Calculations on In2Ga2NAs3 (space group Cm, no. 8) with GFN1-xTB (tight binding) yield a volume of 21.8 Å³/atom.
With GGA-PBEsol, we obtain for NaAlI4 (space group I-4, no. 82) (remark: doubtful) a hole mass (harmonic mean over directions) of 2.265 m_e.
With MACE-MPA-0 (machine-learned potential), we obtain for AgCuAsO4 (space group I-4, no. 82) a volume of 14.5 Å³/atom.
With HSE, we obtain for AgZrRuRh (space group F-43m, no. 216) (remark: without LO-TO splitting) a highest zone-center phonon frequency of 177 cm-1.
With r²SCAN+rVV10, we obtain for Re3Se4Te2 (space group P-3m1, no. 164) a density of 9.198 g/cm³, a mean distance to the nearest neighbour of 2.565 Å, a lattice constant a of 3.566 Å, a lattice constant c of 18.52 Å and a mean distance from the Re site to its 6 nearest neighbours of 2.588 Å.
Calculations on Bi3FeO (space group Pm-3m, no. 221) with DFT-LDA (remark: not the ground state) yield a density of states within about 0.2 eV of the Fermi level of 1.491 states/eV per atom and a largest spin moment on one atom of 2.701 μB.
Calculations on WPtCu (space group P4/nmm) with r²SCAN yield a computed band gap of 0.00 eV.
With r²SCAN0, we obtain for InGaAl4As6 (space group P3m1) a computed smallest direct gap of 2.317 eV.
Calculations on ZrCuGa2 (space group P4/nmm) with GGA-PBEsol (remark: without LO-TO splitting) yield a highest zone-center phonon frequency of 254 cm-1.
Calculations on In5GaAs2Bi4 (space group C2, no. 5) with r²SCAN yield a lowest optical phonon at the zone centre (negative if imaginary) of 27.39 cm⁻¹.
Calculations on SrSiO3 (space group Pm-3m) (-1.5% uniaxial strain along [110]) with GGA-PBEsol yield an energy relative to the unstrained cell of 2.898 meV/atom and a uniaxial stress, positive in tension of -6.320 GPa.
As measured, Mo0.5Ru0.5 (alloy) has a band gap of 0 eV (a metal, no gap). With HSEsol, we obtain for MoRu (space group Pmma) a computed band gap of 0.00 eV.
When unstrained BAs (zincblende, F-43m) is measured, the band gap is 1.83 eV (single crystal, UV-Vis transmission). Calculations on c-BAs (sheared by +2.25% between the [110] and [001] axes) with r²SCAN yield a computed band gap of 1.27 eV.
With BLYP, we obtain for LuAu4In (space group Cmmm) a formation energy of -0.49 eV/atom.
With r²SCAN+D3(BJ), we obtain for ZrSe2I2 (space group C2/m, no. 12) ((001) biaxial strain, ε = -1%) a volume of 32.2 Å³/atom.
Measurements on CuGeO3 (Pmma) find a band gap of 3.5 eV (orthorhombic chain germanate, optical absorption). Calculations on orthorhombic CuGeO3 (space group Pmma) with MS0 (remark: not the ground state) yield a computed band gap of 1.43 eV.